First-principles data

Li2InGaO4 (P-6m2) | MACE-MPA-0 (machine-learned potential) | formation energy: -1.8 eV/atom
hexagonal Rb3Bi | DFT-PBE | formation energy: -0.4 eV/atom
Ge4Si5C5 (Cm) | DFT-PBEsol (remark: doubtful: it includes the strain energy of another functional's geometry) | formation energy: 0.4 eV/atom
Ag2InSn (Cmmm) | PW91 | formation energy: 0.0 eV/atom
Be2Zn2S3Se (P3m1) | SCAN | formation energy: -1.0 eV/atom
In4PAs2Sb (Pm) | DFT-PBEsol | formation energy: -0.1 eV/atom
In2GaAlN4 (Pm) | DFT-PBEsol | formation energy: -0.5 eV/atom
AlB7As8 (Imm2) | LAK (remark: doubtful: it includes the strain energy of another functional's geometry) | formation energy: 0.4 eV/atom
TaNbP2 (Imm2) | SevenNet-0 (machine-learned potential) | formation energy: -0.9 eV/atom
HfSnO4 (Cmmm) | DFT-PBE | formation energy: -2.6 eV/atom
AgNbS3 (R3), R3 order with 50% unlike pairs | DFT-PBE (remark: doubtful: it includes the strain energy of another functional's geometry) | formation energy: -0.5 eV/atom
SiSn (Pmma) | DFT (LDA) (remark: doubtful: it includes the strain energy of another functional's geometry) | formation energy: 0.1 eV/atom
PbGe2SiO8 (Cmmm) | DFT-PBE (remark: doubtful: it includes the strain energy of another functional's geometry) | formation energy: -1.5 eV/atom
WMoTe4 (P-6m2) | PET-MAD-S 1.6 (machine-learned potential) (remark: doubtful: it includes the strain energy of another functional's geometry) | formation energy: -0.2 eV/atom
gallium nitride | DFT (LDA) | formation energy: -0.8 eV/atom; vs experiment: formation enthalpy = -160 kJ/mol, or -0.81 eV/atom (298 K, thermochemical tables)
Co3Al (P-3m1) | DFT-PBE | formation energy: -0.1 eV/atom
InGaSeTe (Ima2) | DFT-PBE | formation energy: -0.4 eV/atom
AlSi3 (P-6m2) | DFT-PBEsol | formation energy: 0.3 eV/atom
HfNbSe2Te2, isolated sheet | WC (remark: doubtful: it includes the strain energy of another functional's geometry) | formation energy: -0.8 eV/atom
Ta2Nb4C3 (C2/m), C2/m order with 39% unlike pairs | DFT-PBE (remark: doubtful: it includes the strain energy of another functional's geometry) | formation energy: -0.6 eV/atom
LiCrF5 (P2_1/c) | PBE+U | formation energy: -2.9 eV/atom
CoPbGe2O7 (Cmcm) | PBE+U | formation energy: -1.6 eV/atom
CdZn3Sn2O8 (Imm2) | MACE-MPA-0 (machine-learned potential) | formation energy: -1.6 eV/atom
WPdGe2 (P2_1) | DFT-PBE | formation energy: -0.1 eV/atom